First-principles data

formula  symmetry  case  functional  remark  result  expt.
TiAl3-type TaPd₃  -  +2.4% [100] uniaxial strain  PBEsol  -  atomic volume 15.0 Å3/atom  unstrained TaPd3 (I4/mmm): volume = 15.01 Å³/atom (diffraction)
LuLaC₂  R-3m  constrained to the LuLaO₂ lattice  PBEsol  doubtful  ⟨vF⟩ 2.616 10⁵ m/s  -
Ag₂GaBS₄  I-4  -  r²SCAN  -  total (electronic + ionic) dielectric constant 9.4  -
Zr₂NbAu  P4/mmm  -  PET-MAD-S 1.6 (machine-learned potential)  without LO-TO splitting  highest-frequency Γ mode without LO–TO splitting 203 cm⁻¹  -
barium hexafluoroplumbate  R-3m  -  PBEsol  -  total (electronic + ionic) dielectric constant 12.0  -
Zn₂Be₃Te₅  I-4m2  -  LDA  -  theoretical band gap 1.71 eV  -
HfMoS₂Te₂  P-6m2  -  r2SCAN+rVV10  -  wavenumber of the lowest-lying optical phonon at the Brillouin zone centre (negative if imaginary) 22.10 cm⁻¹  -
GaAlPAs  R3m  uniaxial strain ∥ [0001]: -3%, transverse dimensions constant  HLE16  -  theoretical band gap 1.68 eV  -
ZnPbO₃  R32  -  HSE06  -  theoretical Eg (direct) 1.143 eV  -
Ge₃Si₂C  P3m1  (11-20) biaxial strain, ε = +1.6%  SG4  -  DOS near EF (about ±0.2 eV) 0.112 states/eV per atom; energy relative to the unstrained structure 5.686 meV per atom; mean biaxial stress (tension positive) 3.166 GPa  -
In4AlAs2NSb2  Cm  -  PET-OMat-S (machine-learned potential)  doubtful: the cell and its end members may not have kept one structure  In₄AlAs₃Sb₂–In₄AlN₃Sb₂ mixing energy (Cm endmembers as reference) 82.00 meV per atom  -
CaY₂SnC  P4/mmm  -  HSE06  -  DOS near EF (about ±0.2 eV) 0.072 states/eV per atom  -